Calculations on SnPtS (space group P2_13) with r2SCAN meta-GGA yield a formation enthalpy of -0.66 eV/atom.
With r²SCAN+rVV10, we obtain for ordered Mg0.2Zn0.8Se (space group P3m1) a formation enthalpy of -0.94 eV/atom.
With r2SCAN meta-GGA, we obtain for Ag16Cu8IrO32P7 (space group P1) a formation enthalpy of -1.12 eV/atom.
Calculations on Mn4Sr7O15 (space group P2_1/c) with r²SCAN+U+rVV10 yield a formation enthalpy of -2.73 eV/atom.
Calculations on W4Cu2TmLaO16 (space group P1) with HSE06 hybrid DFT yield a formation enthalpy of -2.29 eV/atom.
With r²SCAN+U+rVV10, we obtain for InCrB2O6 (space group R-3) a formation enthalpy of -2.46 eV/atom.
Calculations on LuTa3O9 (space group P21/m) with r2SCAN meta-GGA yield a formation enthalpy of -3.29 eV/atom.
Calculations on BeTl2SiTe4 (space group I-42m) with r2SCAN meta-GGA yield a formation enthalpy of -0.31 eV/atom.
With HSE06 hybrid DFT, we obtain for ordered Cd0.25Zn0.75O (space group P3m1) a formation enthalpy of -1.37 eV/atom.
With r2SCAN meta-GGA, we obtain for Zr2CdAl (space group P4/mmm) a formation enthalpy of -0.34 eV/atom.
With r2SCAN meta-GGA, we obtain for PuSi2 (space group P6/mmm) a formation enthalpy of -0.61 eV/atom.
Calculations on Pd5La (space group P6/mmm) with r2SCAN meta-GGA yield a formation enthalpy of -0.59 eV/atom.
Calculations on Cu4TiSe4 (space group I-42m) with r²SCAN+rVV10 yield a formation enthalpy of -0.56 eV/atom.
Calculations on Fe3Se4 (space group C2/m) with r2SCAN meta-GGA yield a formation enthalpy of -0.33 eV/atom. Measurements on Fe3Se4 (C2/m) find a formation enthalpy of -235 kJ/mol, or -0.348 eV per atom (give or take 0.044, at 298 K).
With r²SCAN+rVV10, we obtain for RhAs2 (space group P21/c) a formation enthalpy of -0.59 eV/atom.
With r2SCAN meta-GGA, we obtain for Ag6ZnSn (space group Pmm2) a formation enthalpy of 0.02 eV/atom.
With r²SCANh, we obtain for Mo8HgCa7O32 (space group I-4) a formation enthalpy of -2.58 eV/atom.
With HSE06+D3, we obtain for CuInSnS3 (space group Cmc21) a formation enthalpy of -0.51 eV/atom.
With r2SCAN meta-GGA, we obtain for ScHf2Sn (space group Cmcm) a formation enthalpy of -0.30 eV/atom.
Calculations on Ga3In28SbO48 (space group P-1) with r2SCAN meta-GGA yield a formation enthalpy of -1.83 eV/atom.
With r2SCAN meta-GGA, we obtain for Cu3Au-type Ir3Sc a formation enthalpy of -0.66 eV/atom.
With r2SCAN meta-GGA, we obtain for Sn3Ag5Sr2 (space group Ibam) a formation enthalpy of -0.32 eV/atom.
With DFT (PBEsol), we obtain for CsCl-type AgSc a formation enthalpy of -0.31 eV/atom. Experimentally, it has a formation enthalpy of -52.5 kJ/mol.
Calculations on Ni16Nb6Ge7 (space group Fm-3m) with r2SCAN meta-GGA yield a formation enthalpy of -0.38 eV/atom.
With r²SCANh, we obtain for half-Heusler ScPtSb (space group F-43m) a formation enthalpy of -1.39 eV/atom.
Calculations on Hf3SiN2 (space group P6_3/mmc) with r2SCAN meta-GGA yield a formation enthalpy of -1.44 eV/atom.
Calculations on Tl2CN2 (space group P-1) with r²SCAN+rVV10 yield a formation enthalpy of 0.06 eV/atom.
With r2SCAN meta-GGA, we obtain for TaRhO4 (space group I4_1md) a formation enthalpy of -2.19 eV/atom.
With HSE06 hybrid DFT, we obtain for beta-NaFeO2-type InLiSe2 a formation enthalpy of -1.01 eV/atom.
With r²SCAN+rVV10, we obtain for Pb2SeI2 (space group R-3m) a formation enthalpy of -0.70 eV/atom.
With r2SCAN meta-GGA, we obtain for Li2SnTeO6 (space group Pnn2) a formation enthalpy of -1.75 eV/atom.
With r²SCAN+U, we obtain for tetragonal MoSrO4 a formation enthalpy of -2.68 eV/atom. Experimentally, it has a formation enthalpy of -1549 kJ/mol, or -2.676 eV/atom (298 K, Kubaschewski's thermochemical tables).